Computed values

Calculations on tetragonal ordered Sc0.5Al0.5N (space group #123) with HSEsol yield a calculated band gap of 1.73 eV.

When bulk Si3N4 (amorphous) is measured, the band gap is 5.0 eV (approximate value). With GLLB-SC, we obtain for the (0001) surface of β-Si3N4 (space group P63/m) (5.9 Å film) a calculated band gap of 4.71 eV.

Calculations on the tetragonal Ca2Au2Pb(100) surface (space group #127) (7.9 Å thick layer) with LDA yield a calculated band gap of 0.00 eV.

With LDA, we obtain for a sheet of Ga6Te3Se2S a calculated band gap of 1.10 eV.

With PBE0@PBE, we obtain for a two-dimensional (2D) nanosheet of trigonal MoSeTe (space group #164) (3L) a calculated band gap of 1.63 eV.

In the lab, B6P (R-3m) shows a band gap of 3.4 eV (rhombohedral, 298 K, indirect). With PBEsol+D3(BJ), we obtain for rhombohedral boron subphosphide (space group #166) a calculated band gap of 2.39 eV.

Calculations on monoclinic Mn2FeCo2Ni7 (space group #6) with PBEsol yield a calculated band gap of 0.00 eV.

In experiments on bulk ZrNCl (R-3m), the band gap is 3.0 eV. Calculations on a two-dimensional (2D) nanosheet of rhombohedral zirconium chloronitride (space group #166) (2L) with HSE06 yield a calculated band gap of 2.83 eV.

Calculations on tetragonal In2GaP3 (space group #119) with HSE06@PBE yield a calculated band gap of 1.58 eV.

Calculations on the orthorhombic GeHfO4(100) surface (space group #65) (13.1 Å thick layer) with HSE06@PBE yield a calculated band gap of 2.77 eV.

Calculations on rhombohedral ordered In0.5Ga0.5Se (space group #160) with r2SCAN+D3(BJ) yield a calculated band gap of 0.75 eV.

With HSE06, we obtain for the (100) surface of Si3Ge2Sn (space group Imm2) (4.1 Å film, hydrogen-capped) a calculated band gap of 2.30 eV.

With PBEsol, we obtain for the (100) surface of NbTiO4 (space group Cmmm) (10.0 Å film) a calculated band gap of 0.00 eV.

Calculations on the orthorhombic GeSi5(100) surface (space group #44) (H-passivated thin film, t = 5.8 Å) with SCAN yield a calculated band gap of 1.73 eV.

With PBEsol, we obtain for the orthorhombic ordered NiSi0.5Ge0.5(010) surface (space group #26) (5.6 Å thick layer) a calculated band gap of 0.00 eV.

Calculations on cubic Rb2MgZnH6 (space group #225) with PBE yield a calculated band gap of 0.32 eV.